Ge20H46N2O2Zn2 (P-1); r2SCAN+D3(BJ); formation energy from the elements: 0.0 eV per atom
antimony pentaselenide (C2/m); rev-vdW-DF2; volume: 28 Å³ per atom
ZnIrCrTi (F-43m); DFT (PBEsol); formation energy from the elements: -0.4 eV per atom
Ag5Zn2 (P-1); PET-OMat-S (machine-learned potential); bulk modulus: 88 GPa
ZnAu (P21/m); HSE06 hybrid DFT; density of states within about 0.2 eV of the Fermi energy: 0.210 states/eV per atom
Bi6S2Te7 (C2/m), -1.5% biaxial strain in the (100) plane; HSE06+D3(BJ); computed VBM–CBM gap: 0.8 eV
SnInPd3Ni3 (Pm); DFT (PBEsol); volume: 14 Å³ per atom
GaInTeS5 (P1); MS1; harmonic average of the effective mass of holes over crystal directions: 0.886 m₀
α-oxygen (O), +1% uniaxial strain along [010]; DFT-LDA (remark: doubtful: a reported test of magnetic order or of stability may not show what is said of it); magnetic moment: 1.0 Bohr magnetons per atom
silver yttrium molybdate (P-3m1); PET-MAD-S 1.6+D3(BJ) (machine-learned potential); volume: 17 Å³ per atom
Y2Zn17 (R-3m), +1.2% biaxial strain in the (0001) plane; DFT (PBEsol); volume: 15 Å³ per atom; vs experimental value: unstrained Y2Zn17 (R-3m): volume 16.07 Å³/atom (diffraction)
SnMnNa2Se4 (I-4); r2SCAN meta-GGA; magnetic moment: 0.0 Bohr magnetons per atom
LaNaK2F6 (I4/m), -0.75% biaxial strain in the (001) plane; M05; computed Eg (direct): 9.319 eV
GeSi2 (P-3m1), -1.2% biaxial strain in the (0001) plane; HSE06 hybrid DFT; lattice parameter a: 3.834 Å; lattice constant c: 19.31 Å; crystallographic density Dx: 3.481 g/cc; average nearest-neighbor distance ⟨dNN⟩: 2.361 Å; minimum distance from Ge to its nearest neighbors: 2.366 Å; maximum distance from Ge to its first-shell neighbors: 2.455 Å
Pd3Cu2AuPt2 (C2/m), +1.2% uniaxial strain along [010]; EAM (force field); volume: 14 Å³ per atom
Ti2FeCo (P4/mmm); DFT (PBEsol); elastic stiffness constant C12: 140.6 GPa; elastic stiffness constant C13: 146.3 GPa; elastic stiffness constant C33: 230.7 GPa; elastic stiffness constant C44: 68.31 GPa; maximum spin magnetic moment on a single atom: 0.578 μB; spin-orbit-induced magnetic anisotropy energy (positive for an easy axis): 0.002 meV/atom
CuNiBa2As2 (P-6m2); DFT-LDA; volume: 23 Å³ per atom
NbMn2Te6 (C2/m), -1.6% biaxial strain in the (010) plane; rVV10; lattice parameter a: 14.81 Å; b-axis lattice constant: 3.795 Å; lattice constant c: 8.817 Å; crystallographic density Dx: 6.891 g/cc; average nearest-neighbor distance ⟨dNN⟩: 2.664 Å; minimum distance from Mn to its nearest neighbors: 2.616 Å
AlAg7 (Fm-3m); DFT (PBEsol) (remark: without LO-TO splitting); highest phonon wavenumber at q = 0 (without LO–TO splitting): 199 cm-1
W12MoNb2Ta (Fmmm), at 16 GPa; BEEF-vdW; computed VBM–CBM gap: 0.0 eV
C20H16Br2 (P-1), at 6 GPa; rVV10 (remark: doubtful: the cell isn't fully relaxed); electron effective mass: 1.16 m₀
InSm3O (Pm-3m); r2SCAN meta-GGA; density of states within about 0.2 eV of the Fermi energy: 2.972 states/eV per atom; DOS spin polarization near EF: 74.90 %; maximum spin magnetic moment on a single atom: 5.415 μB
Cu2RbCsH4 (F-43m); HSE06 hybrid DFT; volume: 16 Å³ per atom
Ag2In4BiSbTe4 (C222); DFT-LDA; volume: 33 Å³ per atom
BiAuCa (P63mc), +3% biaxial strain in the (0001) plane; optB86b-vdW; volume: 27 Å³ per atom; vs experimental value: unstrained BiAuCa (F-43m): volume 26.80 Å³/atom (diffraction)
SiHBr3 (P63); PET-OMAD-S+D3(BJ) (machine-learned potential) (remark: doubtful: it relaxed to a cell whose proportions differ from the given one's by over 8%); lowest ω_opt(Γ) (< 0 if imaginary): 35.71 cm-1
C4H5BrClN3 (P-1), +4.5% biaxial strain in the (001) plane; r2SCAN+rVV10 (remark: doubtful); harmonic average of the effective mass of holes over crystal directions: 2.178 m₀
Sc3YO6 (R-3); DFT (PBEsol); electron effective mass: 1.38 m₀
Na2H11PO8 (Pmn21), +3% uniaxial strain along [100], other dimensions held; HSE06+D3(BJ); computed VBM–CBM gap: 7.0 eV
W2Ti2Se3Te5 (P3m1); rev-vdW-DF2; computed VBM–CBM gap: 0.0 eV
Al2Mn (P4/mmm); HSE06 hybrid DFT; magnetic moment: 0.9 Bohr magnetons per atom
Ag5Cr (Cmmm), spins up-up-down; r2SCAN meta-GGA; computed VBM–CBM gap: 0.0 eV